Calculated properties

r2SCAN run on OsGa3 (#136) finished: volumetric mass density = 9.30 g cm⁻³, E_compound − E_competing phases = -143 meV atom⁻¹, cohesive energy E_c = 4.45 eV per atom
PBE, from the Fermi surface run on Y4ZrGe3 (#162) finished: direction-averaged plasma frequency = 1.96 eV
PBEsol run on Ta4GaC3 (#166) finished: Allen–Dynes logarithmic average frequency = 17.2 meV, London magnetic penetration depth of the defect-free crystal = 67 nm, clean-limit coherence length = 85 nm, Fermi-surface variation of the superconducting energy gap Δ = 36 %, product λ⟨ω²⟩ of EPC constant and mean square phonon frequency = 852 meV²
r2SCAN run on RhTeBr (P42/mmc) finished: ΔH_f = -0.50 eV per atom
r2SCAN run on Rb(AsF3)(BF4) (#2) finished: magnetic moment = 0.00 μB/atom
anisotropic Eliashberg theory in PBEsol run on ThTl3 (Pm-3m) finished: T_c obtained by solving the anisotropic Eliashberg equations = 0.2 K; vs observed: superconducting temperature = 0.87 K
r2SCAN run on CaAl2Te4 (#166), element: Te finished: average Te 3d5/2 screening shift = 1.20 eV
DD-r²SCANH with spin-orbit coupling run on TeO2 (Pna21) finished: calculated electronic band gap = 5.29 eV; vs observed: TeO2 (P41212): optical gap = 3.69 eV (from a Tauc plot for an indirect gap, at room temperature, by diffuse reflectance, on a powder)